{"compound": "ordered In0.5Ga0.5As0.5P0.5", "space_group": "P-4m2", "system": "+1.5% uniaxial strain along [001]", "method": "GFN1-xTB (tight binding)", "lowest optical phonon at the zone centre (negative if imaginary) [cm⁻¹]": 32.78}
{"compound": "MgLa2Y intermetallic", "space_group": "P4mm", "method": "HISS+SOC", "density of states within about 0.2 eV of the Fermi level [states/eV per atom]": 0.995, "mean Fermi velocity [10⁵ m/s]": 2.851}
{"compound": "ordered Sc0.5In0.25Al0.25N", "space_group": "P4mm", "method": "MN12-SX", "calculated smallest direct gap [eV]": 1.767}
{"compound": "TiAuZn4 intermetallic", "space_group": "P6/mmm", "method": "PBEsol", "resistivity times mean free path, ρλ (in the basal plane) [10⁻¹⁶ Ω m²]": 13.76, "resistivity times mean free path, ρλ (along c) [10⁻¹⁶ Ω m²]": 8.379, "Poisson's ratio (Hill average)": 0.321, "longitudinal speed of sound in a polycrystal [km/s]": 4.477, "transverse speed of sound in a polycrystal [km/s]": 2.297, "elastic Debye temperature [K]": 312.9}
{"compound": "cubic CaO3Si perovskite", "method": "DD-RSH-CAM", "calculated band gap [eV]": 7.71}
{"compound": "AgNa2O4P", "space_group": "I-42m", "method": "HSE06", "calculated band gap [eV]": 3.37}
{"compound": "ordered Ba0.2Sr0.4Ca0.4O", "space_group": "C2/m", "method": "r²SCAN", "mean electron effective mass [m_e]": 0.55}
{"compound": "BaZrN2 (barium zirconium nitride)", "space_group": "P4/nmm", "method": "r2SCAN+rVV10", "remark": "doubtful: it includes the strain energy of another functional's geometry", "formation energy [eV/atom]": -1.65}
{"compound": "MgCu6In", "space_group": "P-6m2", "method": "OFR2", "density of states within about 0.2 eV of the Fermi level [states/eV per atom]": 0.318}
{"compound": "KCaBiI6", "space_group": "P312", "system": "+0.8% biaxial strain in the (0001) plane", "method": "PBEsol", "volume [Å³/atom]": 45.3}
{"compound": "CH2N4", "space_group": "P1", "method": "LDA", "lowest optical phonon at the zone centre (negative if imaginary) [cm⁻¹]": 146.4}
{"compound": "CsKSe (cesium potassium selenide)", "space_group": "F-43m", "method": "r²SCAN", "remark": "without LO-TO splitting", "highest zone-center phonon frequency [cm-1]": 100}
{"compound": "ordered Mg0.5Hg0.5SnS2", "space_group": "P2/m", "system": "on the lattice of MgSn2HgSe4", "method": "HSE12s", "calculated band gap [eV]": 0.00}
{"compound": "B3P2Sb", "space_group": "P3m1", "method": "AM05", "volume [Å³/atom]": 13.6}
{"compound": "ScIr2NiB (scandium iridium nickel boride)", "space_group": "P4/mmm", "method": "HSE06", "formation energy [eV/atom]": -0.78}
{"compound": "AgInSeTe2Zn", "space_group": "P1", "method": "PET-OMAD-S (machine-learned potential)", "bulk modulus [GPa]": 46}
{"compound": "BaBi2Al2O7 (barium bismuth aluminum oxide)", "space_group": "R32", "system": "+1.5% biaxial strain in the (0001) plane", "method": "PBEsol", "calculated smallest direct gap [eV]": 3.373}
{"compound": "LiSbSe2", "space_group": "R-3m", "method": "PBEsol", "lowest optical phonon at the zone centre (negative if imaginary) [cm⁻¹]": 61.63}
{"compound": "ordered Sc0.5Al0.5N", "space_group": "R3m", "system": "+1% biaxial strain in the (0001) plane", "method": "BEEF-vdW", "calculated band gap [eV]": 3.10}
{"compound": "orthorhombic S2Si", "space_group": "Ibam", "system": "-1.5% uniaxial strain along [010]", "method": "PBEsol+D3(BJ)", "remark": "doubtful: it relaxed to a cell whose proportions differ from the given one's by over 8%", "energy relative to the unstrained cell [meV/atom]": 0.113, "uniaxial stress, positive in tension [GPa]": -0.083}
{"compound": "ordered Ga0.25Al0.75P0.75Sb0.25", "space_group": "Cm", "system": "at 4 GPa", "method": "HSE06", "calculated smallest direct gap [eV]": 1.129}
{"compound": "ordered Mg0.2Cd0.4Zn0.4S", "space_group": "Imm2", "method": "HSE06", "calculated smallest direct gap [eV]": 2.869}
{"compound": "ScInN2", "space_group": "P4/nmm", "method": "SCAN", "remark": "doubtful: it includes the strain energy of another functional's geometry", "formation energy [eV/atom]": -1.04}
{"compound": "ordered In0.5Ga0.5As0.25P0.75", "space_group": "R3m", "system": "at 0.5 GPa", "method": "r²SCAN", "remark": "without LO-TO splitting", "highest zone-center phonon frequency [cm-1]": 473}
{"compound": "ordered CdGe0.5Si0.5Sb2", "space_group": "I-4", "method": "HSE06", "calculated band gap [eV]": 0.47}
{"compound": "Pd2Ag2Al", "space_group": "I4/mmm", "system": "+4.5% shear strain between [100] and [001]", "method": "WC", "density of states within about 0.2 eV of the Fermi level [states/eV per atom]": 0.293, "energy relative to the unstrained cell [meV/atom]": 7.833, "shear stress [GPa]": 3.729}
{"compound": "CaHg2", "space_group": "Imma", "method": "SG4", "density of states within about 0.2 eV of the Fermi level [states/eV per atom]": 0.477}
{"compound": "HfOsP (hafnium osmium phosphide)", "space_group": "P-62m", "system": "on the lattice of TiOsP", "method": "r²SCAN", "density of states within about 0.2 eV of the Fermi level [states/eV per atom]": 0.520}
{"compound": "ordered SrSe0.4S0.4Te0.2", "space_group": "Cm", "method": "PBEsol", "volume [Å³/atom]": 29.8}
{"compound": "tetragonal BaO2", "space_group": "I4/mmm", "system": "+1.5% shear strain between [001] and [110]", "method": "PBEsol", "static dielectric constant": 15.9, "expt.": "unstrained BaO2 (C11, I4/mmm): static permittivity = 10.7 (at 2 MHz)"}
{"compound": "Cu2GeS3", "space_group": "Imm2", "system": "+2.4% uniaxial strain along [001], other dimensions held", "method": "HSE06", "remark": "doubtful", "calculated smallest direct gap [eV]": 0.728, "expt.": "unstrained Cu2GeS3 (Cc): band gap = 1.59 eV (exciton photoluminescence)"}
{"compound": "MgSc2Sn", "space_group": "P4/mmm", "method": "SG4", "remark": "without LO-TO splitting", "highest zone-center phonon frequency [cm-1]": 276}